Simulation summary

- monoclinic SiO2(010) (Cc), film thickness 4.4 Å: HSE06@PBE computed minimum direct band gap 7.274 eV [experiment: bulk SiO2 (P42/mnm): optical gap = 8.75 eV (single crystal, 290 K, optical absorption threshold)]
- monoclinic Ag4SeTe(010) (Pc), film thickness 4.3 Å: SCAN E_vac − E_VBM 5.2 eV
- spinel Cu2GeO4 (I41/amd): PBE+D3 (remark: doubtful: it includes the strain energy of another functional's geometry) ΔHf -0.9 eV atom⁻¹
- trigonal Mo4SSe7 (P3m1), point defect H(i)[0], 36-atom supercell, elemental reference states: rVV10 energy of formation 1.1 eV
- tetragonal SnSiO4 (I41/amd): PBE average volume per atom 11 A^3/atom
- alpha-Sn(001), 11.6 Å thick hydrogen-passivated film: SevenNet-0 (machine-learned potential) surface energy referenced to the bulk and molecular H2 0.691 J m⁻²
- cubic CdSe (F-43m): Stillinger-Weber (force field) average volume per atom 28 A^3/atom [experiment: CdSe (P63mc): volume = 28.05 Å³/atom (diffraction)]
- Ir3SnO8 (P2/m), neutral H interstitial, 24-atom cell, from the pure elements: MACE-MPA-0 (machine-learned potential) energy of formation -0.2 eV
- orthorhombic PtMo(100) (Pmma), film thickness 6.7 Å: PBE electronic density of states near the Fermi level (within about 0.2 eV) 1.157 states/eV per atom
- In2AsP (P3m1), (11-20) surface, 8.4 Å film: r²SCAN+rVV10 (remark: doubtful: it includes the strain energy of another functional's geometry) E_surf 0.7 J m⁻²
- tetragonal Al4CuIr (I422): PBEsol average volume per atom 15 A^3/atom
- monoclinic SnGe2Si9 (Cm): HSE06@PBE computed E_gap 1.0 eV
- hexagonal ZrHf(11-20) (P-6m2), film thickness 4.8 Å: WC work function 3.4 eV
- LiPF6 (R-3), under +3% of biaxial strain in the (0001) plane (on the ordered crystal's own axes): HSE06@PBE computed largest spacing between adjacent energy levels near the Fermi level 9.894 eV, computed highest occupied to lowest unoccupied eigenvalue gap 9.894 eV
- trigonal Mg2AsI(11-20) (P3m1), film thickness 6.2 Å: SCAN (remark: doubtful: it includes the strain energy of another functional's geometry) E_surf 0.6 J m⁻²
- orthorhombic Mo2WNbTa2 (Cmm2): PBEsol ΔHf -0.1 eV atom⁻¹